First-principles data

YSI [R-3m] | HSE06+D3 | calculated minimum direct energy gap: 3.60 eV | mass density: 4.62 g cm⁻³ | energy above the convex hull of competing phases: 15 meV/atom; vs lab value: YSI (hexagonal): density 4.03 g/cm³ (X-ray density)
Al3GaO6 [No. 146] | HSE06 | calculated minimum direct energy gap: 6.91 eV; vs lab value: Al3GaO6 (alloy, R-3c): band gap 7.88 eV (film, XPS energy-loss onset)
Mo2ZrO8 [No. 164] | r²SCAN | calculated minimum direct energy gap: 3.70 eV
Ag3K3As2 [No. 166] | HSE06 | calculated minimum direct energy gap: 1.64 eV
TaNa3O4 [No. 15] | HSE06 | calculated minimum direct energy gap: 6.43 eV
YAlF6 [R-3] | HSE06 | calculated minimum direct energy gap: 10.33 eV
GaTl3S3 [No. 15] | HSE06 | calculated minimum direct energy gap: 1.98 eV
SnCu2Cl4 [No. 97] | HSE06 | calculated minimum direct energy gap: 2.28 eV
TbBeCl5 [C2/c] | r2SCAN+rVV10 (remark: 4f levels left out) | calculated minimum direct energy gap: 4.98 eV
Hg3PbNa2Cl12 [No. 10] | HSE06+D3 | calculated minimum direct energy gap: 2.79 eV | mass density: 4.38 g cm⁻³ | energy above the convex hull of competing phases: 43 meV/atom
Pb3Br2F4 [I4/mmm] | HSE06 | calculated minimum direct energy gap: 4.02 eV
PbI2 [No. 160] | HSE06 | calculated minimum direct energy gap: 3.19 eV; vs lab value: PbI2 (P-3m1): band gap 2.5 eV (earlier measurements by other methods)
Li5NBr2 [No. 71] | HSE06 | calculated minimum direct energy gap: 3.50 eV
V2ThCdO8 [No. 119] | HSE06 | calculated minimum direct energy gap: 4.62 eV
InOF [Pbcm] | HSE06 | calculated minimum direct energy gap: 2.82 eV
rutile FeO2 | HSE06 | calculated minimum direct energy gap: 2.31 eV